| formula | symmetry | system | functional | remark | V/N [A^3/atom] | observed |
|---|---|---|---|---|---|---|
| K2TaNbO6 | R3m | - | MACE-MPA-0 (machine-learned potential) | - | 13.4 | - |
| MoSeS | C2/m | -2% biaxial strain in the (100) plane | GFN1-xTB (tight binding) | doubtful: it relaxed to a cell whose proportions differ from the given one's by over 8% | 18.4 | - |
| Hg3K2Ge2Se8 | #5 | - | PET-OMat-S (machine-learned potential) | - | 31.8 | Hg3K2Ge2Se8 (Aea2): volume = 28.50 Å³/atom (diffraction) |
| LaIr2 | Fd-3m | - | WC | - | 18.7 | volume = 18.92 Å³/atom (diffraction) |